DFT results

| Compound | Space group | Case | expt. | Theory | Volume [Å³ per atom] |
|---|---|---|---|---|---|
| Al4PAs2Sb | R3m | - | - | SevenNet-l3i5 (machine-learned potential) | 24.4 |
| Sr₂PbTiO₆ | No. 225 | - | - | DFT-r2SCAN | 13.5 |
| Ba₃TaZr₂O₉ | No. 123 | - | - | MACE-MPA-0 (machine-learned potential) | 15.0 |
| orthorhombic WSnO₄ | - | under biaxial strain of -1% in the (100) plane | unstrained WSnO4 (Pnna): volume 13.65 Å³/atom (diffraction) | DFT-PBEsol | 13.4 |